compound & space group & system & functional & remark & result & experiment \\
\hline
T′-La-438 & - & - & HSE & - & volume 14 Å³/atom & volume 13.72 Å³/atom (diffraction) \\
caesium nitrate (CsNO$_{3}$) & Pmmn & +1% biaxial strain in the (100) plane & PET-MAD-S 1.6 (machine-learned potential) & - & energy relative to the unstrained cell 0.541 meV/atom; mean in-plane stress, positive in tension 0.481 GPa & - \\
strontium gallium arsenide (SrGaAs) & P3m1 & - & HSE & - & calculated smallest direct gap 0.914 eV & - \\
Ca6SnO8 & Fm-3m & - & MS1 & - & calculated smallest direct gap 3.710 eV & - \\
Ga4As3Bi & P-43m & - & r²SCAN & without LO-TO splitting & highest zone-center phonon frequency 245 cm-1 & - \\
Cd$_{4}$Hg$_{2}$SeTe$_{5}$ & P3m1 & - & GGA-PBEsol & - & elastic constant C44 11.24 GPa; Poisson's ratio (Hill average) 0.358; longitudinal speed of sound in a polycrystal 3.033 km/s; transverse speed of sound in a polycrystal 1.427 km/s; elastic Debye temperature 148.6 K & - \\
titanium(II) selenide (TiSe) & P-6m2 & - & r²SCAN & - & density of states within about 0.2 eV of the Fermi level 0.194 states/eV per atom; mean Fermi velocity 2.236 10⁵ m/s; shear modulus (Hill average) 86.60 GPa; Young's modulus (Hill average) 210.5 GPa; elastic constant C11 194.3 GPa; elastic constant C12 69.26 GPa & - \\
barium magnesium germanide (BaMgGe) & F-43m & - & DFT-LDA & - & volume 31 Å³/atom & BaMgGe (P4/nmm): volume 28.42 Å³/atom (diffraction) \\